First-principles data

Calculations on FeCoNi4 in P21/m with r2SCAN with spin–orbit coupling yield a MAE per unit volume of 0.19 MJ/m³, an anisotropy energy E_ani of 0.012 meV per magnetic atom, an anisotropy field of 0.34 T, a magnetic hardness parameter of 0.35 and a BH_max limit of 279 kJ/m³.
Calculations on amorphous Ba₀.₈Zr₀.₂O₁.₂ deposited on WSe₂ monolayer with r2SCAN (remark: a learned potential made the glass; this method failed its lab check) yield a dielectric film density of 5.089 g/cm³ and a high-frequency dielectric constant of the insulator of 3.545.
With r2SCAN with HSE06 band edges, we obtain for a Nb_W center in alpha-WLa₂O₆ (4b site (0.17, 0.73, 0.99), under growth conditions most favorable to the defect) (remark: further charges may be stable) an E_form at the VBM (q = -1) of 2.47 eV.
Calculations on hexagonal lanthanum oxide in #164 with GW (G₀W₀@r2SCAN) yield a calculated electronic band gap of 5.58 eV. When it is measured, the band gap is 6.0 eV (approximate).
With G₀W₀@HSE06, we obtain for PtSe2 in P-3m1 (on the r2SCAN structure) a calculated electronic band gap of 0.93 eV. In the lab, PtSe2 (1T, P-3m1) shows a band gap of 0.62 eV (film, bilayer, scanning tunneling spectroscopy).
With r2SCAN with HSE06 band edges, we obtain for a Pm_Ba center in ZnBa₃ON₂ in #123 (Wyckoff position 2h (0.5, 0.5, 0.28), at the chemical potential limit most favourable to the defect) (remark: further charges may be stable) an E_form at the VBM (q = +1) of -0.40 eV and an E_form at the VBM (q = 0) of 0.89 eV.
With r2SCAN with spin–orbit coupling, we obtain for Pd₂FeSe₂ in #72 a local orbital moment on Fe with [1 0.10 0.03] as the spin quantisation axis of 0.057 Bohr magnetons, a local orbital moment on Pd with [1 0.10 0.03] as the spin quantisation axis of 0.008 Bohr magnetons, a local orbital moment on Fe with [−0.31 1 0.28] as the spin quantisation axis of 0.041 Bohr magnetons and a local orbital moment on Pd with [−0.31 1 0.28] as the spin quantisation axis of 0.008 Bohr magnetons.
With r2SCAN with spin–orbit coupling, we obtain for MnAgOSe in #129 an orbital contribution to the Mn magnetic moment with spins oriented along the c axis of -0.012 Bohr magnetons, an orbital contribution to the Se magnetic moment with spins oriented along the c axis of 0.017 Bohr magnetons, a Mn orbital moment for magnetization along the a axis of 0.005 Bohr magnetons and a Se orbital moment for magnetization along the a axis of 0.010 Bohr magnetons.
With r2SCAN, we obtain for IrCdLa₂O₆ in #14 a size of the spin moment per iridium atom with spin-orbit interaction included of 0.11 Bohr magnetons.
Calculations on PtPd₄Zr₂ in #12 with r2SCAN yield an electric field gradient Vzz at Pt of -35.3 ×10²¹ V/m² and an EFG asymmetry parameter η at the Pt site of 0.12.
Calculations on the Mössbauer hyperfine parameters of 193Ir in IrRuLa₄ in #65 with r2SCAN yield a quadrupole splitting (QS) at the Ir site of 1.33 mm/s, an electric field gradient Vzz at Ir of 8.65 ×10²¹ V/m² and an EFG asymmetry parameter η at the Ir site of 0.04.
With r2SCAN+rVV10, we obtain for CaAs in P63/mmc an E_form of -1.26 eV atom⁻¹.
With r2SCAN with HSE06 band edges, we obtain for a Cl_O center in indium oxide in #60 (8d site (0.15, 0.39, 0.4), growth conditions most favorable to the defect) (remark: further charges may be stable) a formation energy with the Fermi level at midgap of 0.12 eV.
With r2SCAN with spin–orbit coupling, we obtain for holes in X2-Lu2SiO5 in C2/c (remark: The holes are so heavy that they may hop rather than move in bands, which the calculation assumes) a maximum S²σ/τ at 900 K of 8.9 ×10¹⁰ W/(m K² s).
Calculations on monoclinic Cu2GeS3 in Cc (on the r2SCAN structure) with G₀W₀@HSE06 yield a calculated electronic band gap of 1.42 eV. When it is measured, the band gap is 1.65 eV (powder, 295 K, quantum-efficiency edge).
Calculations on Ba₇As₃ in #186 with r2SCAN+rVV10 yield a magnetic moment of 0.00 μ_B/atom.
With r2SCAN, we obtain for Co₇Tm₂B₃ in #191 a ρλ figure of merit along the worst transport axis of 31.1 ×10⁻¹⁶ Ω m² and a spin polarization of the current of 25 %.
Calculations on the Ba₂ZnSb₂(010)/Sc₂O₃(100) heterojunction with r2SCAN+rVV10 with HSE06 band edges (remark: this method missed its lab check) yield an electron barrier from Sc₂O₃ into Ba₂ZnSb₂ of -0.83 eV.
With r2SCAN+U+rVV10, we obtain for MoMnTeO₆ in #18 (300 K) a lattice thermal conductivity κL of 2.3 W m⁻¹ K⁻¹, a lattice thermal conductivity κ_pure of isotopically pure material of 2.3 W m⁻¹ K⁻¹, a lattice thermal conductivity at a grain size of 100 nm of 1.9 W m⁻¹ K⁻¹, a lattice thermal diffusivity of 0.95 mm²/s, an isochoric heat capacity per unit volume of 2.39 MJ/(m³ K) and a mode-heat-capacity-weighted average anharmonic linewidth as a percentage of frequency of 3.5.
With r2SCAN with HSE06 band edges, we obtain for a Nb_Hf center in Hf₃Lu₄O₁₂ in #2 (Wyckoff position 1a (0, 0, 0)) a number of unpaired electrons in the -2 charge state of 1.
With r2SCAN, we obtain for the Mössbauer hyperfine parameters of 197Au in SnAuNd in #194 a quadrupole splitting (QS) at the Au site of 3.32 mm/s, an electric field gradient Vzz at Au of 31.3 ×10²¹ V/m² and an EFG asymmetry parameter η at the Au site of 0.00.
With r2SCAN, we obtain for PtLaSi in #109 an electric field gradient Vzz at Pt of 45.6 ×10²¹ V/m² and an EFG asymmetry parameter η at the Pt site of 0.05.
Calculations on IrBaSb₂ in #63 with r2SCAN+rVV10 yield a magnitude of the Ir quadrupole coupling constant of 129 MHz and an Ir NQR frequency ν_NQR (highest line) of 68.4 MHz.
Calculations on CoFeHf₂ in #123 with r2SCAN with spin–orbit coupling yield a MAE per unit volume of 0.16 MJ/m³ and an anisotropy energy E_ani of 0.031 meV per magnetic atom.